DFT results

| Crystal | Space group | Case | lab value | Functional | Mean atomic volume [A^3/atom] |
|---|---|---|---|---|---|
| CsRbK4Cl6 | C2/m | - | - | hybrid DFT (HSE06) | 34.6 |
| CaTl2CdF6 | P4/mmm | pressure: 3 GPa | - | DFT (r2SCAN) | 16.7 |
| C2H3N | P21/c | at 3 GPa | C2H3N (P21/c) at ambient pressure: volume 9.72 Å³/atom (293 K, diffraction) | PET-OMAD-S+D3(BJ) (machine-learned potential) | 7.9 |
| Ta3Mo5 | Imm2 | pressure: 8 GPa | - | r²SCAN+rVV10 | 15.8 |
| Cd2ZnS2Se | Imm2 | - | - | PET-MAD-S 1.6 (machine-learned potential) | 24.4 |
| CaAu5 | P6/mmm | - | - | SCAN+rVV10 | 19.9 |
| Ni4PdAgIn6 | P2/m | - | - | PET-OMat-S (machine-learned potential) | 19.1 |
| niobium (Nb) | - | - | volume 17.98 Å³/atom (diffraction) | HISS+SOC | 17.9 |